Mg3SbN (space group Pm-3m) / HSE06 hybrid DFT / volume 16.4 Å³/atom
β-MgMoO4 (space group C2/m) / r²SCAN0 / volume 13.1 Å³/atom; vs experiment: volume = 13.23 Å³/atom (293 K, diffraction)
Co2Ge (space group Pnma), spin polarisation off / r2SCAN meta-GGA / volume 11.1 Å³/atom
Fe5Ga (space group Cmmm) / r2SCAN meta-GGA / volume 12.1 Å³/atom